Simulation summary

Crystal	Space group	System	Method	Remark	Result	lab value
Ba2LaTaO6	R-3	-	DFT (PBEsol)	-	formation energy from the elements -3.17 eV/atom	-
ordered Zr₀.₅Ti₀.₅O₂	No. 12	+0.8% strain applied along the [010] axis	MACE-MPA-0+D3(BJ) (machine-learned potential)	-	strain-induced change in total energy 0.500 meV/atom; axial stress under uniaxial loading (tensile positive) 1.478 GPa	-
SrHgBr₃	No. 161	-	PET-MAD-S 1.6 (machine-learned potential)	-	volume 35.8 Å^3/atom	-
LiCuB₂C₂	No. 44	-	DFT (PBEsol)	-	lattice parameter a 2.765 Å; c-axis length 4.733 Å; ρ_calc 3.987 g/cm3; nearest-neighbor distance averaged over all atoms 1.752 Å; shortest B–X distance (X in the first shell) 1.577 Å; maximum first-shell bond length around boron 1.600 Å	-
MoSiC2	P-4m2	+3% biaxial strain in the (001) plane	DFT (PBEsol)	-	near-Fermi-level density of states (DOS, window half-width ≈ 0.2 eV) 0.661 states/eV per atom; average band velocity magnitude at EF 3.904 10⁵ m/s; strain-induced change in total energy 16.55 meV/atom; mean in-plane normal stress in the tension-positive convention 7.734 GPa	-
YPd₄B	No. 191	-	optB88-vdW	-	near-Fermi-level density of states (DOS, window half-width ≈ 0.4 eV) 0.328 states/eV per atom	-
zirconium silicate (ZrSiO₄)	No. 18	-	SevenNet-l3i5 (machine-learned potential)	-	volume 10.4 Å^3/atom	ZrSiO4 (I41/amd): volume 10.86 Å³/atom (diffraction)
InAlPAs	No. 160	(10-10) in-plane biaxial strain of -2%	HSE06@PBE	-	calculated Eg 1.43 eV	-
WMo3Se2Te6	Cm	-1.5% uniaxial strain along [010]	rev-vdW-DF2	doubtful	conduction-band effective mass 0.52 m_0	-
alpha-cristobalite-like carbon dioxide	-	-	DFT (PBEsol)	-	incompressibility 137 GPa	CO2 (I, Pa-3): bulk modulus 6.1 GPa
PbSiF6	R-3	-0.5% biaxial strain in the (10-10) plane	DFT-LDA	-	conduction-band effective mass 0.86 m_0	-
Cu7In3	C2	-1% uniaxial strain along [010]	PW91	-	near-Fermi-level density of states (DOS, window half-width ≈ 0.2 eV) 0.264 states/eV per atom	-
MgCdSn₂O₆	No. 146	pressure: 16 GPa	HSEsol	-	calculated Eg^dir 3.668 eV	-
ordered W₀.₅Mo₀.₅O₃	-	2D form, in-plane εxx = εyy = +1.5%	RPBE	doubtful	workfunction 7.69 eV	-
CsLiAg2Cl6	I-4m2	at 1.5 GPa	PET-OMat-S (machine-learned potential)	-	volume 26.0 Å^3/atom	-
marshite (copper(I) iodide)	-	-2.25% biaxial (111) strain at constant perpendicular cell length	GW (G₀W₀@PBEsol)	-	calculated Eg 2.26 eV	unstrained CuI (F-43m): band gap 2.95 eV
GaS	R3m	-	HSE06@PBE	-	calculated Eg 2.22 eV	GaS (3-layer polytype, R3m): band gap 2.53 eV (nanostructure, optical)
TiMoTe₄	No. 12	-	rev-vdW-DF2	-	volume 25.9 Å^3/atom	-
WMo₃S₃Se₅	No. 156	-	GFN1-xTB (tight binding)	-	directionally averaged hole effective mass (harmonic mean) 1.151 m_0	-
Ti₃Pd₃GeSi₂	No. 189	-	PET-OMat-S (machine-learned potential)	-	incompressibility 155 GPa	-
W₂V₂Se₃Te₅	No. 156	(0001)-layered antiferromagnetic order	rev-vdW-DF2	-	net spin moment 0.00 μB/atom	-
Li₂TaNbO₆	No. 123	-	PBE0@PBE	-	calculated Eg 4.09 eV	-
MoReS2Te2	Imm2	+1.5% biaxial strain in the (001) plane	DFT (PBE)	-	lattice parameter a 7.173 Å; b-axis lattice constant 7.476 Å; c-axis length 10.13 Å; ρ_calc 7.353 g/cm3; nearest-neighbor distance averaged over all atoms 2.508 Å; shortest S–X distance (X in the first shell) 2.352 Å	-
Cd₆SSe₂Te₃	No. 8	-	Stillinger-Weber (force field)	-	incompressibility 48 GPa	-
CaCu5-type LaCu₅	-	-	r2SCAN meta-GGA	-	formation energy from the elements -0.14 eV/atom	formation enthalpy -75.7 kJ/mol (298 K)
CsPbBrCl₂ perovskite	No. 123	(100) in-plane biaxial strain of -1%	GLLB-SC	-	conduction-band effective mass 0.25 m_0	-
silica (SiO₂)	No. 141	-	DFT (PBE)	-	energy relative to the P213 phase 237.5 meV/atom	-
Chevrel-phase Mo₆AgS₈	-	-0.75% strain applied along the [1-100] axis	DFT (PBE)	-	c-axis length 10.84 Å; ρ_calc 5.650 g/cm3; nearest-neighbor distance averaged over all atoms 2.424 Å; shortest S–X distance (X in the first shell) 2.412 Å; maximum first-shell bond length around sulfur 2.477 Å; average transverse strain 0.222 %	unstrained Mo6AgS8 (R-3): a = 9.31, c = 10.82 Å (powder, diffraction)
SnZnSi₂O₆	No. 15	(100) in-plane biaxial strain of +0.75%	r2SCAN meta-GGA	-	volume 13.4 Å^3/atom	-
Cd₃BeSe₂Te₂	No. 156	-	SevenNet-l3i5+D3(BJ) (machine-learned potential)	-	shear modulus (VRH average) 12.93 GPa; VRH-averaged elastic modulus E 35.55 GPa; C11 61.90 GPa; C12 39.75 GPa; C13 34.46 GPa; C33 88.40 GPa	-
Sn₄Ge₃C	No. 215	-	PBEsol+D3(BJ)	-	calculated Eg 0.00 eV	-
ordered In₂S₂.₅Se₀.₅	No. 5	+1% strain applied along the [100] axis	DFT-LDA	-	calculated Eg 0.20 eV	-